DFT (PBEsol) gives Al3NPSb [P3m1] a C44 of 20.67 GPa, a Drude ħω_p (rms average over x, y and z) of 3.722 eV, an intraband plasma frequency ωp (E ∥ ab) of 4.074 eV, a ρ0λ averaged over transport directions of 24.50 10⁻¹⁶ Ω m², a ρ0λ within the basal plane of 21.38 10⁻¹⁶ Ω m² and a ρ0λ along c of 34.60 10⁻¹⁶ Ω m².

In experiments on SiP (Cmc21), the band gap is 1.71 eV. HSE06+D3(BJ) predicts that SiP [R-3m] has a theoretical bandgap of 1.06 eV.